Computed values

Compound & Space group & System & Theory & Remark & Result & lab value \\
\hline
FeSb₂ & - & (010) film, thickness ≈ 10 Å, As substituted for the outermost Sb & revPBE & - & density of states within about 0.2 eV of the Fermi level 0.747 states/eV per atom; spin polarisation near the Fermi level -44.42 %; largest spin moment on one atom 2.105 μB & - \\
InAuSe₂ & #160 & sheet, 1-layer slab & PBE+D3 & - & density of states within about 0.2 eV of the Fermi level 0.088 states/eV per atom & - \\
Au2AgPd & P-6m2 & (11-20) surface, 8.7 Å film & GGA-PBE & - & density of states within about 0.2 eV of the Fermi level 0.526 states/eV per atom & - \\
FeB-type TiSi & Pnma & (100) surface, 13.1 Å film & GGA-PBE & - & density of states within about 0.2 eV of the Fermi level 0.553 states/eV per atom & - \\
ordered Hf₀.₅Ti₀.₅GeSi & #5 & (100) surface, 8.8 Å slab & PW91 & - & density of states within about 0.2 eV of the Fermi level 0.504 states/eV per atom & - \\
CuAu-type PtNi & - & - & rev-vdW-DF2 & - & density of states within about 0.2 eV of the Fermi level 1.565 states/eV per atom; mean Fermi velocity 3.179 10⁵ m/s; spin polarisation near the Fermi level -38.31 %; largest spin moment on one atom 0.655 μB & Ni0.5Pt0.5 (alloy, Fm-3m): ordered moment 0.28 μB (for Ni, magnetic diffuse neutron scattering) \\
W3Mo2 & C2/m & (100) surface, 12.8 Å film & r²SCAN & - & density of states within about 0.2 eV of the Fermi level 0.676 states/eV per atom & - \\
HfSi & - & (100) film, about 14 Å thick, with Zr for the outermost Hf & GGA-PBEsol & - & density of states within about 0.2 eV of the Fermi level 0.533 states/eV per atom & - \\
NiPt₂CoSi₂ & #160 & (112̄0) surface, 3.9 Å slab & GGA-PBE & - & density of states within about 0.2 eV of the Fermi level 0.816 states/eV per atom & - \\
beta′-ZnAu & - & (110) surface, 6.7 Å slab & GGA-PBE & - & density of states within about 0.2 eV of the Fermi level 0.405 states/eV per atom & - \\
MoFeSi₂ & #4 & (100) surface, 13.9 Å slab & GGA-PBEsol & - & density of states within about 0.2 eV of the Fermi level 0.826 states/eV per atom; spin polarisation near the Fermi level -1.69 %; largest spin moment on one atom 1.452 μB & - \\
WTa₂N₃ & #189 & (101̄0) surface, 13.4 Å slab & GGA-PBE & - & density of states within about 0.2 eV of the Fermi level 0.383 states/eV per atom & - \\
Zr₃N₂ & #167 & (0001) surface, 5.2 Å slab & GGA-PBE & - & density of states within about 0.2 eV of the Fermi level 1.074 states/eV per atom & - \\
CsCl-type RhMg & - & (110) surface, 10.9 Å slab & GGA-PBEsol & - & density of states within about 0.2 eV of the Fermi level 0.816 states/eV per atom & - \\
GeSb₂Te₄ & #166 & (101̄1) surface, 3.7 Å slab & GGA-PBEsol & - & density of states within about 0.2 eV of the Fermi level 0.504 states/eV per atom & - \\
CdSnPBi & #160 & (112̄0) surface, 6.7 Å slab & GGA-PBE & doubtful & density of states within about 0.2 eV of the Fermi level 0.251 states/eV per atom & - \\
NiRu & - & (100) film, ~8 Å slab cut parallel to {111} of the cubic parent structure, with Co occupying the outermost Ni sites & LDA & - & density of states within about 0.2 eV of the Fermi level 1.484 states/eV per atom; spin polarisation near the Fermi level -17.20 % & - \\
LaC₂ & - & (110) film, thickness ≈ 14 Å, Sr substituted for the outermost La & r²SCAN & - & density of states within about 0.2 eV of the Fermi level 0.220 states/eV per atom & - \\
TaHfCN & #160 & (112̄0) surface, 9.5 Å slab & rev-vdW-DF2 & - & density of states within about 0.2 eV of the Fermi level 0.308 states/eV per atom & - \\
AlNi & #12 & (100) surface, 10.7 Å slab & vdW-DF-C09 & - & density of states within about 0.2 eV of the Fermi level 0.593 states/eV per atom & - \\
NbMoS4 & Cm & sheet, 1 layer & GGA-PBE & - & density of states within about 0.2 eV of the Fermi level 0.486 states/eV per atom & - \\
WC-type VN & #187 & (112̄0) surface, 4.1 Å slab & GGA-PBEsol & - & density of states within about 0.2 eV of the Fermi level 1.011 states/eV per atom & - \\
IrTe₂ & #164 & (112̄0) surface, 9.8 Å slab & GGA-PBE & - & density of states within about 0.2 eV of the Fermi level 0.519 states/eV per atom & - \\
SnSi2Ge3 & P3m1 & - & revPBE & doubtful & density of states within about 0.2 eV of the Fermi level 0.027 states/eV per atom & - \\
Au & - & (111) film, about 12 Å thick, with Cu for the outermost Au & GGA-PBE & - & density of states within about 0.2 eV of the Fermi level 0.328 states/eV per atom & - \\
L10 FeNi & #123 & (110) surface, 7.0 Å slab & GGA-PBE & - & density of states within about 0.2 eV of the Fermi level 1.033 states/eV per atom; largest spin moment on one atom 2.927 μB & - \\
B31 NiSi & - & (001) surface, 5.6 Å slab & GGA-PBE & - & density of states within about 0.2 eV of the Fermi level 0.638 states/eV per atom & - \\
dhcp La & #194 & (0001) surface, 9.1 Å slab & WC & - & density of states within about 0.2 eV of the Fermi level 2.076 states/eV per atom & - \\
LaSe & - & (110) film, film thickness ~8 Å & GGA-PBEsol & - & density of states within about 0.2 eV of the Fermi level 0.622 states/eV per atom & - \\
RhRe & - & (110) film, ~10 Å slab cut parallel to {100} of the cubic parent structure, with Pt occupying the outermost Rh sites & PW91 & - & density of states within about 0.2 eV of the Fermi level 1.195 states/eV per atom & - \\
Si₃C & #160 & (112̄0) surface, 13.2 Å slab & GGA-PBEsol & - & density of states within about 0.2 eV of the Fermi level 0.251 states/eV per atom & - \\
SnZnCo₂ & #123 & - & PW91 & - & density of states within about 0.2 eV of the Fermi level 0.594 states/eV per atom; mean Fermi velocity 2.955 10⁵ m/s; spin polarisation near the Fermi level 17.78 %; largest spin moment on one atom 0.258 μB & - \\